Simulation summary

compound & symmetry & system & method & remark & result & expt. \\
\hline
CoS & I4/m, #87 & - & hybrid DFT (HSE06) & - & DOS near EF (about ±0.2 eV) 0.702 states/eV per atom & - \\
CoPd7Pt & Imm2 & spins alternating (001) planes & DFT (PBEsol) & - & DOS near EF (about ±0.4 eV) 1.460 states/eV per atom; largest atomic spin magnetic moment 2.163 μB & - \\
MoAl5 & P6322, #182 & - & DFT (r2SCAN) & - & calculated density 4.222 g/cc; mean NN distance 2.738 angstrom; unit-cell parameter a 4.873 angstrom; length of lattice vector c 8.831 angstrom; minimum distance from Mo to any other atom 2.736 angstrom & a = 4.912, c = 8.86 Å (diffraction); MoAl5 (phase not stated): density = 3.981 g/cm³ (X-ray) \\
Ca2CdPBi & Cmc21 & - & evGW@r2SCAN & - & calculated bandgap 1.27 eV & - \\
zinc-blende AlP & F-43m & - & DFT (PBEsol) & - & cell volume per atom 20.5 Å^3/atom & - \\
Pb3SnS4 & P4/mmm, #123 & Pm-3m order & hybrid DFT (HSE06) & - & calculated bandgap 0.00 eV & - \\
FeNi7 & P-6m2, #187 & - & MACE-MPA-0 (machine-learned potential) & - & cell volume per atom 11.0 Å^3/atom & - \\
LaCuAg3Si2 & Amm2, #38 & -1.5% biaxial strain in the (001) plane & DFT (PBEsol) & - & DOS near EF (about ±0.2 eV) 0.317 states/eV per atom; mean in-plane stress (negative in compression) -1.927 GPa & - \\
Sr4CrFeO6 & C2/m, #12 & -0.8% uniaxial strain along [001] & DFT (r2SCAN) & - & first-shell Sr bond distance (max.) 2.643 angstrom; average transverse strain 0.248 % & - \\
TaW4Cr4 & I4/mmm, #139 & - & r2SCAN+rVV10 & - & DOS near EF (about ±0.2 eV) 0.491 states/eV per atom & - \\
MoTlF6 & Fm-3m, #225 & - & r2SCAN-L & doubtful: it includes the strain energy of another functional's geometry & heat of formation -2.45 eV/atom & - \\
MnFe2Co4Pt2 & P3m1, #156 & - & DFT (PBEsol) & - & heat of formation 0.09 eV/atom & - \\
MoWB4 & R-3m, #166 & R-3m order with 0% unlike pairs & DFT (PBEsol) & - & calculated bandgap 0.00 eV & - \\
Ni2Al & I4/mmm, #139 & - & DFT (PBEsol) & - & bulk elastic modulus 189 GPa & - \\
MnCo2Pd5 & Cmmm, #65 & - & WC & - & calculated bandgap 0.00 eV & - \\
CoI3 & C2/m, #12 & +0.8% uniaxial strain along [010] & hybrid DFT (HSE06) & - & calculated min. direct gap 1.719 eV & - \\
Sc8Te3Se9 & C2 & +1.5% biaxial strain in the (010) plane & hybrid DFT (HSE06) & - & first-shell Te bond distance (max.) 2.935 angstrom; out-of-plane strain ε⊥ for the (010) orientation -0.960 % & - \\
CaOsFeP2 & I-4m2, #119 & - & hybrid DFT (HSE06) & - & calculated bandgap 0.00 eV & - \\
Sn3Cd3STe5 & Cm, #8 & on the lattice of Sn3Ge3STe5 & DFT (PBEsol) & - & mean NN distance 2.917 angstrom; ⟨dNN⟩ (Cd site, 6-fold coordination) 2.992 angstrom & - \\
PbCdF4 & P4/mmm, #123 & at 5 GPa & hybrid DFT (HSE06) & - & cell volume per atom 14.5 Å^3/atom & - \\
CoPd2Cu4 & R3m & on the lattice of CoPd2Ni4 & DFT (PBEsol) & - & calculated bandgap 0.00 eV & - \\
Lu2O3 & Cmcm, #63 & -3% biaxial strain in the (010) plane, other dimensions held & hybrid DFT (HSE06) & - & calculated bandgap 3.91 eV & unstrained Lu2O3 (Ia-3): band gap = 5.5 eV \\
CoAg4Al3 & R3m, #160 & spins ferromagnetic & DFT (r2SCAN) & - & magnetic moment per atom 0.12 μB/atom & - \\
In2CS & P-4m2, #115 & - & rVV10 & - & conduction-band effective mass 0.04 m_e & - \\